{"formula": "cubic K₂RbBiCl₆", "sg": "Fm-3m", "case": "at 3 GPa", "xc": "PBEsol", "lattice constant a [Å]": 10.92, "density [g/cm³]": 2.988, "mean distance to the nearest neighbour [Å]": 2.889, "shortest distance from Rb to its first shell of neighbours [Å]": 2.840, "longest distance from Rb to its first shell of neighbours [Å]": 2.840, "change in volume [%]": -11.84}
{"formula": "rhombohedral InGaO₃", "sg": "R-3", "observed": "InGaO3 (P63/mmc): volume 11.42 Å³/atom (diffraction)", "xc": "CHGNet 0.3.0 (machine-learned potential)", "volume [Å³/atom]": 12}
{"formula": "orthorhombic Sn₅S₂Se₂Te", "sg": "Imm2", "case": "-1.5% biaxial strain in the (010) plane", "xc": "LDA", "volume [Å³/atom]": 25}
{"formula": "Al6N5As", "sg": "Pm", "xc": "HSE06", "computed band gap [eV]": 0.0}
{"formula": "NaCl-type rubidium bromide", "case": "+1% biaxial strain in the (001) plane", "xc": "PBE", "hole mass (harmonic mean over directions) [m_e]": 1.428}
{"formula": "BaMgS2", "sg": "R-3m", "xc": "PBE", "static dielectric constant": 18}
{"formula": "orthorhombic Pb₂Mn₂PAs", "sg": "Pmm2", "xc": "PBE", "density [g/cm³]": 8.279, "mean distance to the nearest neighbour [Å]": 2.656, "lattice constant a [Å]": 4.070, "lattice constant b [Å]": 4.073, "mean distance from the Pb site to its 13 nearest neighbours [Å]": 3.427}
{"formula": "InGa2N3", "sg": "P63mc", "case": "+1% uniaxial strain along [11-20]", "xc": "HSE06@PBE", "computed band gap [eV]": 1.6}
{"formula": "orthorhombic Ga₅AlP₆", "sg": "C222", "case": "+2.4% biaxial strain in the (001) plane", "xc": "r2SCAN", "lowest optical phonon at the zone centre (negative if imaginary) [cm⁻¹]": 102.9, "mean electronic relative permittivity": 9.185, "long-wavelength refractive index (mean over directions)": 3.031}
{"formula": "monoclinic GeCSi₂O₈", "sg": "C2", "xc": "MACE-MPA-0 (machine-learned potential)", "formation energy [eV/atom]": -2.1}
{"formula": "Sr2ZrHfO6", "sg": "P4/mmm", "xc": "MACE-MPA-0 (machine-learned potential)", "volume [Å³/atom]": 14}
{"formula": "zincblende aluminum monophosphide", "observed": "band gap 2.45 eV (zincblende, 298 K, indirect)", "xc": "HSE06+D3(BJ)", "computed band gap [eV]": 2.3}
{"formula": "hexagonal cesium cadmium tribromide", "observed": "a = 7.681, c = 6.726 Å (hexagonal), density 4.77 g/cm³ (hexagonal)", "xc": "PBE", "lattice constant a [Å]": 7.897, "lattice constant c [Å]": 6.912, "density [g/cm³]": 4.315, "mean distance to the nearest neighbour [Å]": 3.043, "shortest distance from Cd to its first shell of neighbours [Å]": 2.816, "longest distance from Cd to its first shell of neighbours [Å]": 2.816}
{"formula": "tetragonal Hf₂TiSiO₈", "sg": "I-4m2", "case": "+3.6% shear strain between [110] and [001]", "xc": "PBE", "mean electron effective mass [m_e]": 1.72}
{"formula": "tetragonal Mg₄SeTe₃", "sg": "P-4m2", "case": "-0.75% biaxial strain in the (100) plane", "xc": "PBEsol", "lattice constant c [Å]": 12.42, "density [g/cm³]": 3.720, "mean distance to the nearest neighbour [Å]": 2.707, "shortest distance from Se to its first shell of neighbours [Å]": 2.601, "longest distance from Se to its first shell of neighbours [Å]": 2.610, "strain normal to the (100) plane [%]": 0.753}
{"formula": "trigonal ZnSiN₂ (zinc silicon nitride)", "sg": "P3m1", "case": "+1.5% biaxial strain in the (0001) plane", "xc": "PBEsol", "computed smallest direct gap [eV]": 0.585}
{"formula": "BiSbO4", "sg": "Cmmm", "case": "+2.4% uniaxial strain along [010]", "observed": "unstrained BiSbO4 (C2/c): volume 12.86 Å³/atom (293 K, diffraction)", "xc": "PBE", "volume [Å³/atom]": 15}
{"formula": "tetragonal Hf₂Nb₂TiC₅", "sg": "I4mm", "case": "at 2 GPa", "xc": "PBEsol", "density of states within about 0.2 eV of the Fermi level [states/eV per atom]": 0.278}
{"formula": "InSbSeTe₂", "case": "two-dimensional structure, -1% biaxial strain in its plane", "xc": "LAK", "remark": "doubtful: the k-points may have missed a band edge, or a crossing of bands", "ionization energy [eV]": 5.5}
{"formula": "cubic potassium trifluoromanganate", "case": "+1% biaxial strain in the (001) plane", "observed": "unstrained KMnF3 (Pm-3m): volume 14.70 Å³/atom (298 K, diffraction)", "xc": "PET-OMat-S (machine-learned potential)", "volume [Å³/atom]": 16}
{"formula": "Na2CaVF7", "sg": "Imma", "xc": "PBE+U", "formation energy [eV/atom]": -3.4}
{"formula": "trigonal CdZn₃S₂Se₂", "sg": "P3m1", "case": "+2.4% uniaxial strain along [1-100], other dimensions held", "xc": "r²SCAN0", "computed smallest direct gap [eV]": 2.680}
{"formula": "tetragonal Ba₂AlTaO₆ (barium aluminum tantalate)", "sg": "P4/mmm", "case": "+1% biaxial strain in the (001) plane", "xc": "PBEsol", "lowest optical phonon at the zone centre (negative if imaginary) [cm⁻¹]": 95.08}
{"formula": "AgAl3", "sg": "Cmmm", "case": "+0.8% uniaxial strain along [010]", "xc": "EAM (force field)", "volume [Å³/atom]": 17}
{"formula": "Hg2AsI", "sg": "P3m1", "xc": "WC", "density of states within about 0.2 eV of the Fermi level [states/eV per atom]": 0.297, "mean Fermi velocity [10⁵ m/s]": 6.669}
{"formula": "cubic AlCNi₃", "sg": "Pm-3m", "xc": "LDA", "remark": "without LO-TO splitting", "highest zone-center phonon frequency [cm-1]": 689}
{"formula": "tetragonal CSiO₄", "sg": "I4₁md", "case": "-1.2% uniaxial strain along [110]", "xc": "PET-OMat-S (machine-learned potential)", "volume [Å³/atom]": 10}
{"formula": "YGe2NbO8", "sg": "I-4", "case": "+2% uniaxial strain along [100], other dimensions held", "xc": "PBEsol", "remark": "doubtful: the k-points may have missed a band edge, or a crossing of bands", "mean electron effective mass [m_e]": 1.65}
{"formula": "orthorhombic Cd₂ZnTe₃", "sg": "Cmc2₁", "case": "+1% biaxial strain in the (010) plane", "xc": "PBE", "mean electron effective mass [m_e]": 0.06}
{"formula": "monoclinic In₂B₂AlP₅", "sg": "Cm", "xc": "HSE06@PBE", "remark": "doubtful: the step to a band edge, which was taken from another method's bands, may not hold here", "computed band gap [eV]": 0.9}
{"formula": "cubic Ba₂ZrTiO₆", "sg": "Fm-3m", "case": "-0.8% biaxial strain in the (110) plane", "observed": "unstrained Ba2ZrTiO6 (alloy, Pm-3m): band gap 3.3 eV (diffuse reflectance)", "xc": "PBEsol", "computed band gap [eV]": 2.3}
{"formula": "Ba2TiRuO6", "sg": "Pmm2", "xc": "HSE06", "largest spin moment on one atom [μB]": 1.380}